At the LAK level, BeMg₃Se₄ in I4̄2m shows a calculated minimum vertical band gap of 3.894 eV.

According to PBE0-1/3, K₂NaSb in F4̄3m has a calculated minimum vertical band gap of 2.409 eV.

According to PBEsol, Na₂HfF₆ in P3̄1m has a calculated minimum vertical band gap of 7.338 eV.

According to evGW0@PBEsol, AgGaSSe in I212121 has a calculated minimum vertical band gap of 1.631 eV. Measurements on AgGaSSe (alloy, I-42d) find a band gap of 2.33 eV (nanostructure, UV-vis absorption edge extrapolation).

According to HSE06, CuIrSiS4 in Imma has a calculated minimum vertical band gap of 2.059 eV.

At the AM05 level, Pb3S2Te in P-3m1 shows a calculated minimum vertical band gap of 0.474 eV.

At the BEEF-vdW level, HfTiGe₂O₈ in I4̄ (keeping the HfZrGe₂O₈ lattice) shows a calculated minimum vertical band gap of 2.475 eV.

According to PBEsol, BaAl2O4 in P6322 (+0.75% uniaxial strain along [1-100]) has a calculated minimum vertical band gap of 4.122 eV. As measured, BaAl2O4 (P63) has an optical gap of 6.5 eV (roughly, at 10 K, by ultraviolet excitation spectroscopy, on a powder).

According to evGW0@r²SCAN, tetragonal SiS2 in I-42d (+1.6% biaxial strain in the (001) plane, other dimensions held) has a calculated minimum vertical band gap of 5.114 eV.

According to HSE06, Be4CdSSe4 in Imm2 has a calculated minimum vertical band gap of 3.719 eV.

According to M06-SX, Al₂S₂Se in Imm2 (keeping the Ga₂S₂Se lattice) has a calculated minimum vertical band gap of 2.389 eV.

At the SCAN level, Mg3HgO4 in Imm2 shows a calculated minimum vertical band gap of 1.400 eV.

According to sX-LDA, wurtzite CdTe in P63mc (-0.5% uniaxial strain along [0001]) has a calculated minimum vertical band gap of 1.384 eV, a strain-induced change in total energy of 0.202 meV/atom and a uniaxial normal stress (compression negative) of -0.287 GPa. Experimentally, CdTe (P63mc) has a band gap of 1.47 eV (film, UV-Vis absorption).

According to HSE12, Cs₂YLuS₄ in P3̄m1 (keeping the Cs₂LaLuS₄ lattice) has a calculated minimum vertical band gap of 4.212 eV.

At the DD-RSH-CAM level, InSbSSe2 in P3m1 shows a calculated minimum vertical band gap of 0.834 eV.

At the HSE06 level, In₃Ga₂Al₂Sb₇ in R3m shows a calculated minimum vertical band gap of 0.403 eV.

At the HSE06 level, Mg₂GeO₄ in Imma (P = 12 GPa) shows a calculated minimum vertical band gap of 5.249 eV. Experimentally, Mg2GeO4 (spinel, Fd-3m) has an optical gap of 5.1 eV (film, spectroscopic ellipsometry).

At the MGGAC level, ZnTl₂SnSb₄ in I4̄2m (remark: doubtful: the gap is so narrow that the bands may be crossed or inverted) shows a calculated minimum vertical band gap of 0.103 eV.

According to TASK, Pb₄SSe₂Te in R3m has a calculated minimum vertical band gap of 1.493 eV.

According to r²SCAN+rVV10, SiO2 in I-42d has a calculated minimum vertical band gap of 6.423 eV. Experiment gives SiO2 (P42/mnm) an optical gap of 8.75 eV (single crystal, 290 K, optical absorption threshold).

According to SCAN0, MgIn₂SnO₆ in R3 (under uniaxial strain of +1% in the [11̄00] direction, other dimensions fixed) has a calculated minimum vertical band gap of 4.492 eV.

At the HSE06+D3(BJ) level, ScAs₃Se₆ in R3m (keeping the ScSb₃Se₆ lattice) shows a calculated minimum vertical band gap of 1.100 eV.

At the rev-vdW-DF2 level, Mg3ZnGe2O8 in P-3m1 shows a calculated minimum vertical band gap of 2.867 eV.

According to DD-RSH-CAM, GeSb₂S₄ in R3̄m has a calculated minimum vertical band gap of 0.610 eV.